Simulation summary

Crystal, Symmetry, System, measured, Functional, Theoretical band gap [eV]
Rb2ScInF6, Fm-3m, -, -, DFT-HSE06, 4.88
TiTaSi4, F222, "(1 1 0) slab, 8.2 Å film", -, DFT (LDA), 0.00
TaMoTe2Se2, -, sheet, -, DFT-PBEsol, 0.00
delafossite PdCoO2, -, "(11-20) slab, 8.4 Å film", "bulk PdCoO2 (delafossite, R-3m): band gap 0 eV (metallic, no gap)", DFT-r2SCAN, 0.00
Mg4SiGe, P4/mmm, -, -, DFT-r2SCAN, 0.31
SbBr3, R-3, "2D form, 4 layers", -, PBE0@PBE, 4.13
Ge2Sb2Te5, Cm, "(0 1 0) slab, 6.0 Å film", "bulk Ge2Sb2Te5 (hexagonal): optical gap 0.5 eV (indirect, r = 2, approximate, Tauc plot)", DFT-PBEsol, 0.50
ordered Al0.5Ga0.5As, P3m1, -, -, HSE06@PBE, 1.42
zinc-blende GaP, F-43m, "(110) surface, 11.5 Å film", GaP (F-43m): band gap 2.24 eV (p-type), RPBE, 1.21
Cu2InAl3, Fmm2, "(110) surface, 8.6 Å film", -, DFT-PBEsol, 0.00
PbSnTe2, -, "thin (110)-oriented layer, about 10 Å thick ({100} on the underlying cubic axes), with Ge for the outermost Sn", -, PBE0@PBE, 1.34
stishovite (SiO2), P42/mnm, "(0 0 1) slab, 5.4 Å film", "bulk SiO2 (P42/mnm): optical gap 8.75 eV (single crystal, 290 K, optical absorption threshold)", DFT (LDA), 4.33
CrPS4, C2/m, -, optical gap 1.4 eV (optical absorption edge), DFT (LDA), 0.43
SrCd2As2, P-3m1, "(0001) slab, 22.0 Å film", -, HSEsol, 0.96
NbS2, R-3m, "2D form, 2 layers", "bulk NbS2 (phase not stated): band gap 0 eV (a metal, no gap)", DFT-PBEsol, 0.00
Cd2ZnS2Se, Imm2, -, -, HSE06@PBE, 1.75
B2AlAsSb2, P3m1, "(11-20) slab, 7.6 Å film", -, HSE06+D3(BJ), 1.07
WMo2S2Se4, Cm, "2D form, 1 layer", -, HSE06@PBE, 2.18
ordered BiSbSe1.5Te1.5, C2/m, -, -, r2SCAN+D4, 0.22
ordered ZnS0.5Te0.5, P3m1, "(11-20) slab, 6.1 Å film", bulk ZnS0.5Te0.5 (alloy): band gap 2.36 eV, PBEsol+D3(BJ), 2.10
InGaAsBi, R3m, "(11-20) slab, 8.8 Å film", -, HSE06+D4, 1.10
TiMoC2, R-3m, "(10-10) surface, 3.5 Å film", -, DFT-PBE, 0.00
CoTiO3, R-3, -, band gap 2.25 eV, DFT-r2SCAN, 1.04
Fe2Co2PtNi, Amm2, "(0 1 0) slab, 3.6 Å film", -, DFT-PBEsol, 0.00